crystal & space group & case & theory & remark & result & expt. \\
\hline
orthorhombic LiLaSnP$_{2}$ & Pmmm & - & DFT (PBEsol) & - & crystallographic density D$_{x}$ 5.304 g/cm^3; average nearest-neighbour interatomic distance 2.660 Å; lattice parameter along the a axis 4.032 Å; lattice parameter b 4.062 Å; c-axis lattice parameter 6.241 Å; ⟨d$_{NN}$⟩ (Sn site, 8-fold coordination) 2.849 Å & - \\
tetragonal CoFe & I4$_{1}$/amd & - & DFT (LDA) & - & net spin moment 1.84 μB per atom & CoFe (phase not stated): saturation moment per atom 2.4 μB (293 K) \\
trigonal CdZn$_{2}$S$_{2}$Te & P3m1 & biaxially strained by -1% in the (11-20) plane & DFT (PBEsol) & - & volume per atom 23.5 Å^3/atom & - \\
orthorhombic Ba$_{2}$TiSnO$_{6}$ & Amm2 & +1.6% axial strain in the [100] direction & hybrid DFT (HSE06) & - & theoretical smallest valence-to-conduction band gap at the same k-point 4.038 eV & - \\
ZnPtAs2 & R3m & - & PW91 & - & volume per atom 23.0 Å^3/atom & - \\
cubic Sr$_{2}$MgMoO$_{6}$ & Fm-3m & at 7.5 GPa & PET-MAD-S 1.6+D3(BJ) (machine-learned potential) & - & volume per atom 11.6 Å^3/atom & Sr2MgMoO6 (P-1) at ambient pressure: volume 12.29 Å³/atom (diffraction) \\
rhombohedral Cu$_{2}$SnWO$_{6}$ & R-3 & - & PET-OMat-S (machine-learned potential) & without LO-TO splitting & maximum zone-center phonon frequency (no LO-TO splitting) 741 cm^-1 & - \\
monoclinic Ge$_{3}$SiO$_{8}$ & C2/m & - & DFT (r2SCAN) & - & volume per atom 8.9 Å^3/atom & - \\
cubic HfSiO$_{4}$ & F-43m & - & DFT (PBE) & - & lattice parameter along the a axis 8.244 Å; crystallographic density D$_{x}$ 3.207 g/cm^3; average nearest-neighbour interatomic distance 1.684 Å & HfSiO4 (tetragonal, I41/amd): density 7 g/cm³ (298 K) \\
SnSi4Ge5 & I-4 & +0.5% uniaxial strain along [001] & GFN1-xTB (tight binding) & doubtful & conduction-band effective mass 0.30 m_0 & - \\
orthorhombic ScCrB$_{4}$ & Pmmm & - & optB88-vdW & doubtful: it includes the strain energy of another functional's geometry & formation energy -0.66 eV atom⁻¹ & - \\
Co4InAl & P-6m2 & - & DFT (LDA) & - & volume per atom 12.0 Å^3/atom & - \\